DFT results

## w-BN
r2SCAN+D4 results
lowest optical phonon at the zone centre (negative if imaginary): 488.1 cm⁻¹
mean electronic relative permittivity: 4.457
long-wavelength refractive index (mean over directions): 2.111
birefringence (extraordinary less ordinary index): 0.036
expt.: BN (F-43m): refractive index = 2.1 (300 K, infrared); BN (cubic): electronic permittivity = 4.5 (polycrystal, 298 K, hot-pressed compact of crystallites, infrared reflectivity oscillator analysis); BN (hexagonal layered (hBN), P63/mmc): size of the birefringence = 0.9 (single crystal, at 250 nm, optically negative, imaging spectroscopic ellipsometry)

## orthorhombic GeH<sub>3</sub>Cl (Cmc2<sub>1</sub>), at 1.5 GPa
rVV10 results
remark: without LO-TO splitting
top optical phonon: 2165 cm⁻¹

## hexagonal Ru<sub>2</sub>Cu (P6<sub>3</sub>/mmc)
DFT-r2SCAN results
resistivity from phonons at 300 K (in the basal plane): 20.09 μΩ cm
resistivity from phonons at 300 K (along c): 28.42 μΩ cm
electron-phonon coupling constant λ: 0.845
electrons' mean free path at 300 K: 3.059 nm

## BaCaCu2Zn2 (P-3m1)
DFT-PBEsol results
density of states within about 0.2 eV of the Fermi level: 0.615 states/eV per atom
shear modulus (Hill average): 10.09 GPa
Young's modulus (Hill average): 28.05 GPa
elastic constant C11: 70.16 GPa
elastic constant C12: 39.96 GPa
elastic constant C13: 40.65 GPa

## monoclinic VFe<sub>5</sub> (P2/m)
MS-PBEl results
remark: doubtful
density of states within about 0.4 eV of the Fermi level: 0.594 states/eV per atom
spin polarisation near the Fermi level: 11.95 %
largest spin moment on one atom: 2.403 μB

## trigonal Ga<sub>2</sub>Al<sub>2</sub>N<sub>3</sub>P (P3m1), uniaxial strain ∥ [1-100]: +1.6%
DFT-PBEsol results
density of states within about 0.2 eV of the Fermi level: 0.067 states/eV per atom
energy relative to the unstrained cell: 1.875 meV/atom
uniaxial stress, positive in tension: 3.195 GPa

## chalcostibite CuSbS2 (Pnma), -1.5% biaxial strain in the (001) plane, other dimensions held
DFT-r2SCAN results
calculated band gap: 1.0 eV
expt.: CuSbS2 (Pnma): optical gap = 1.5 eV (surface oxidised to antimony oxide, optical measurements)

## tetragonal B<sub>2</sub>NP (P-4m2)
vdW-DF2 results
volume: 9 Å³ per atom

## tetragonal CaPdAl<sub>6</sub> (P4/mmm)
LAK results
volume: 19 Å³ per atom

## half-Heusler HfCoBi (F-43m)
DFT (LDA) results
elastic constant C44: 61.15 GPa
Poisson's ratio (Hill average): 0.285
longitudinal speed of sound in a polycrystal: 4.310 km/s
transverse speed of sound in a polycrystal: 2.363 km/s
elastic Debye temperature: 297.1 K

## tetragonal Ti<sub>3</sub>NiRh<sub>2</sub> (P4/mmm)
DFT-r2SCAN results
density: 7.919 g/cm³
mean distance to the nearest neighbour: 2.633 Å
lattice constant a: 2.987 Å
lattice constant c: 9.588 Å
mean distance from the Ni site to its 12 nearest neighbours: 2.723 Å

## rhombohedral Zr<sub>2</sub>In<sub>2</sub>N (R-3m)
DFT-r2SCAN results
resistivity from phonons at 300 K (in the basal plane): 26.89 μΩ cm
resistivity from phonons at 300 K (along c): 55.20 μΩ cm
electron-phonon coupling constant λ: 0.485
electrons' mean free path at 300 K: 5.746 nm

## monoclinic LaY<sub>4</sub>Si<sub>2</sub>O<sub>12</sub> (C2/m)
WC results
density of states within about 0.4 eV of the Fermi level: 0.561 states/eV per atom

## tetragonal SNF (P-42<sub>1</sub>c), at 4 GPa
rVV10 results
volume: 13 Å³ per atom

## monoclinic Sr<sub>6</sub>SeTe<sub>3</sub>S<sub>2</sub> (C2), in the unit cell of Ca<sub>6</sub>SeTe<sub>3</sub>S<sub>2</sub>
DFT-PBEsol results
mean distance to the nearest neighbour: 2.928 Å
mean distance from the Sr site to its 6 nearest neighbours: 3.011 Å

## tetragonal Mg<sub>2</sub>SiO<sub>4</sub> (I-42d), at 3 GPa
DFT-PBEsol results
volume: 11 Å³ per atom
expt.: Mg2SiO4 (Pnma) at ambient pressure: volume = 10.34 Å³/atom (diffraction)

## Ba2AsI (R3m)
MACE-MPA-0 (machine-learned potential) results
lowest optical phonon at the zone centre (negative if imaginary): 47.40 cm⁻¹

## rock-salt ZnO (Fm-3m)
DFT-PBEsol results
volume: 10 Å³ per atom
expt.: ZnO (P63mc): volume = 11.90 Å³/atom (298 K, diffraction)

## Na2PbSnCl6 (R3), -3% uniaxial strain along [0001], other dimensions held
DFT-r2SCAN results
lowest optical phonon at the zone centre (negative if imaginary): 53.75 cm⁻¹
mean electronic relative permittivity: 3.449
long-wavelength refractive index (mean over directions): 1.857
birefringence (extraordinary less ordinary index): -0.019

## orthorhombic CdZn<sub>7</sub>Se<sub>2</sub>Te<sub>6</sub> (Pmm2), -0.8% equibiaxial strain in (010)
DFT-r2SCAN results
remark: without LO-TO splitting
top optical phonon: 207 cm⁻¹

## InZr4SiC2 (P-6m2, hexagonal)
DFT-PBEsol results
bulk modulus: 143 GPa

## trigonal CdHgSeTe (P3m1)
Stillinger-Weber (force field) results
lowest optical phonon at the zone centre (negative if imaginary): 32.92 cm⁻¹

## trigonal PdTe<sub>2</sub> (P-3m1), uniaxial strain ∥ [0001]: -2.25%
AM05 results
volume: 24 Å³ per atom
expt.: unstrained PdTe2 (P-3m1): volume = 23.90 Å³/atom (113 K, diffraction)

## tetragonal ZrSc<sub>3</sub>In<sub>2</sub>Al<sub>2</sub> (I4mm)
DFT-HSE06 results
density of states within about 0.4 eV of the Fermi level: 0.620 states/eV per atom
shear modulus (Hill average): 54.85 GPa
Young's modulus (Hill average): 134.7 GPa
highest zone-centre vibration of the computed cell: 297.4 cm⁻¹
energy of mixing from Zr2InAl and Sc2InAl in the P4/mmm structure: 10.91 meV/atom
Poisson's ratio (Hill average): 0.228